DFT results

Sc2InN3 (space group P-3m1) (-2% uniaxial strain along [0001]) was studied in hybrid DFT (HSE06), where its calculated direct gap E_g,dir equals 3.468 eV. LaSi2TaO8 (space group I-4m2, tetragonal) was studied in PBE0@PBE, where its calculated direct gap E_g,dir equals 5.857 eV. Within DFT (LDA), a sheet of GeSb2Se2Te2 is found to have a calculated direct gap E_g,dir of 0.813 eV. Within HSEsol, ordered W0.25Mo0.75S0.75Se1.25 (space group P3m1, trigonal) is found to have a calculated direct gap E_g,dir of 1.707 eV. wurtzite InN (space group P63mc) was studied in PBE0, where its calculated direct gap E_g,dir equals 1.189 eV. Experimentally, it has a band gap of 0.7 eV (wurtzite, 298 K, approximate). Within HSE06@PBE, ordered InTe0.5Se0.25S0.25 (space group Cm, monoclinic) is found to have a calculated direct gap E_g,dir of 1.033 eV. InGa2PAs2 (space group I-4m2) was studied in DFT (LDA), where its calculated direct gap E_g,dir equals 0.324 eV. α-cristobalite silicon dioxide (space group P41212, tetragonal) was studied in HSE03, where its calculated direct gap E_g,dir equals 7.101 eV. As measured, SiO2 (P42/mnm) has an optical gap of 8.75 eV (single crystal, 290 K, optical absorption threshold). hafnium orthosilicate (space group I41md, tetragonal) (in the GeSiO4 lattice) was studied in TPSS, where its calculated direct gap E_g,dir equals 3.843 eV. Within hybrid DFT (HSE06), ordered CdGe0.5Si0.5O3 (space group R3, rhombohedral) (+2.4% [0001] uniaxial strain, lateral dimensions fixed) is found to have a calculated direct gap E_g,dir of 3.643 eV. K2Be2AsP (space group P-6m2) was studied in HSE06@PBE, where its calculated direct gap E_g,dir equals 1.781 eV. Within DFT (PBEsol), ordered GaSb0.25P0.75 (space group P-43m, cubic) is found to have a calculated direct gap E_g,dir of 0.335 eV. Within HSE03, Cu2CdSnO4 (space group C2/m) (-1% biaxial strain in the (001) plane) is found to have a calculated direct gap E_g,dir of 1.694 eV. Within DFT (r2SCAN), tin carbide (space group P63mc, hexagonal) (at 12 gigapascals) is found to have a calculated direct gap E_g,dir of 1.510 eV. ordered Ga0.6Al0.4P0.4Sb0.6 (space group Cm, monoclinic) was studied in WC, where its calculated direct gap E_g,dir equals 0.398 eV. ordered Sn0.3125Ge0.0625Si0.625 (space group P2, monoclinic) (biaxial ε_∥ = +1%, (100) plane) was studied in mBJ, where its calculated direct gap E_g,dir equals 0.421 eV. HfSn3S8 (space group R-3m, rhombohedral) (biaxial ε_∥ = +1.5%, (0001) plane) was studied in PBE0@PBE, where its calculated direct gap E_g,dir equals 2.261 eV. ordered Cd0.5Hg0.25Zn0.25S (space group P3m1, trigonal) (-3% [11-20] uniaxial strain, lateral dimensions fixed) was studied in DFT (PBEsol), where its calculated direct gap E_g,dir equals 0.542 eV. Within DFT (r2SCAN), double perovskite MgBa2TeO6 (in the MgPb2TeO6 lattice) is found to have a calculated direct gap E_g,dir of 3.346 eV. Within HSE06@PBE, GeSi3 (space group P2/m) (+2.4% biaxial strain in the (001) plane) (remark: doubtful: the step to a band edge, which was taken from another method's bands, may not hold here) is found to have a calculated direct gap E_g,dir of 0.465 eV. ScAl3O6 (space group P-3m1, trigonal) was studied in GW (G0W0 from PBE), where its calculated direct gap E_g,dir equals 6.488 eV. ordered Sn0.75Ge0.75Si1.5N4 (space group P1, triclinic) (under biaxial strain of -2.25% in the (010) plane, other dimensions fixed) was studied in HSE06@PBE, where its calculated direct gap E_g,dir equals 4.421 eV. Within mBJ, ilmenite silver antimonate (space group R-3, rhombohedral) is found to have a calculated direct gap E_g,dir of 1.363 eV. Experiment gives AgSbO3 (Fd-3m) a band gap of 2.3 eV (powder, spectroscopic ellipsometry). cubic STO (space group Pm-3m, cubic) (under biaxial strain of +2% in the (001) plane, other dimensions fixed) was studied in DFT (PBE), where its calculated direct gap E_g,dir equals 2.087 eV. Experiment gives unstrained SrTiO3 (cubic perovskite, Pm-3m) a smallest direct gap of 3.77 eV (single crystal, 300 K, spectroscopic ellipsometry).